Computed values

[DFT-PBEsol] NbAs (P-6m2): Debye temperature (elastic) = 465.1 K [measured: NbAs (Weyl semimetal phase, I41md): Debye temperature 450 K (single crystal, calorimetric, thermal relaxation calorimetry)]
[DFT-PBEsol] alpha-Sn: highest Γ-point phonon frequency of the simulation cell = 182.9 1/cm, Poisson's ratio (Hill) = 0.277, longitudinal sound velocity vl (polycrystalline) = 3.545 km/s, transverse sound velocity vt of the polycrystalline aggregate = 1.969 km/s, Debye temperature (elastic) = 199.8 K [measured: Debye temperature 210 K (gray); Sn (I41/amd): longitudinal speed of sound 3320 m/s, or 3.32 km/s (298 K, rolled), transverse speed of sound 1.67 km/s (293 K, isotropic solid); Sn (tetragonal, I41/amd): Poisson's ratio 0.33 (298 K)]
[SevenNet-0 (machine-learned potential)] gray antimony (Sb) (remark: without LO-TO splitting): maximum zone-center phonon frequency (no LO-TO splitting) = 136 1/cm [measured: highest zone-centre phonon 149.8 cm⁻¹ (A7 (Sb-I), 300 K, Raman spectroscopy)]
[GW (G₀W₀@PBE)] rocksalt NaF (Fm-3m): calculated minimum vertical band gap = 10.71 eV [measured: band gap 11.6 eV (NaCl structure)]
[PW91] elpasolite Cs2AgSbCl6, at 2 GPa: hole effective mass (harmonic mean over directions) = 0.367 m_e
[DFT-r2SCAN] B2 RuAl (Pm-3m): average DOS within approximately ±0.4 eV of the Fermi level = 0.709 states/eV per atom
[MEAM (force field)] alpha-Zr, -1.2% uniaxial strain along [11-20]: energy relative to the unstrained structure = 1.174 meV per atom, σ (uniaxial, tension positive) = -1.370 GPa
[CHGNet 0.3.0 (machine-learned potential)] fluorite-type AuGa2, -2.4% uniaxial strain along [001]: energy relative to the unstrained structure = 0.186 meV per atom, σ (uniaxial, tension positive) = 0.000 GPa
[DFT-r2SCAN] delta-AuSn (P6_3/mmc), +3% biaxial strain in the (11-20) plane, other dimensions held: average DOS within approximately ±0.2 eV of the Fermi level = 0.326 states/eV per atom, mean Fermi velocity ⟨vF⟩ = 11.61 10⁵ m/s, energy relative to the unstrained structure = 22.16 meV per atom, average in-plane stress (σxx + σyy)/2 (tensile > 0) = 4.729 GPa
[non-SCC DFTB (tight binding)] c-BN, at 6 GPa: average volume per atom = 6.2 Å³ per atom [measured: BN (F-43m) at ambient pressure: volume 5.91 Å³/atom (diffraction)]
[PET-OMAD-S (machine-learned potential)] LaPb3 (Pm-3m), at 8 GPa: average volume per atom = 26.0 Å³ per atom [measured: LaPb3 (Pm-3m) at ambient pressure: volume 29.52 Å³/atom (diffraction)]
[DFT-PBEsol] Rh4Al3Zn (Im-3m): average DOS within approximately ±0.4 eV of the Fermi level = 0.190 states/eV per atom, VRH shear modulus G = 112.9 GPa, Hill-averaged Young's modulus = 287.5 GPa, highest Γ-point phonon frequency of the simulation cell = 339.4 1/cm, mixing energy relative to RhZn and RhAl in the Pm-3m structure = -45.58 meV per atom, Poisson's ratio (Hill) = 0.274
[optB88-vdW] antifluorite Mg2Sn (Fm-3m), +3% biaxial strain in the (001) plane: average DOS within approximately ±0.2 eV of the Fermi level = 0.098 states/eV per atom, energy relative to the unstrained structure = 11.41 meV per atom, average in-plane stress (σxx + σyy)/2 (tensile > 0) = 2.123 GPa
[DFT-PBEsol] alpha2-Ti3Al: VRH shear modulus G = 60.14 GPa, Hill-averaged Young's modulus = 154.9 GPa, C11 = 196.4 GPa, C12 = 92.25 GPa, C13 = 68.98 GPa, C33 = 242.7 GPa [measured: shear modulus 59 GPa, Young's modulus 145 GPa (α2), C11 176.2 GPa, C12 89 GPa (single crystal, rectangular parallelepiped resonance), C13 62.6 GPa (single crystal, rectangular parallelepiped resonance), C33 225.1 GPa (single crystal, rectangular parallelepiped resonance)]
[DFT-PBEsol] RbN3 (P4/mmm), at 8 GPa (remark: doubtful): hole effective mass (harmonic mean over directions) = 1.583 m_e
[DFT-PBEsol] NaCl-type ScSb: Poisson's ratio (Hill) = 0.283, longitudinal sound velocity vl (polycrystalline) = 4.634 km/s, transverse sound velocity vt of the polycrystalline aggregate = 2.549 km/s, Debye temperature (elastic) = 291.5 K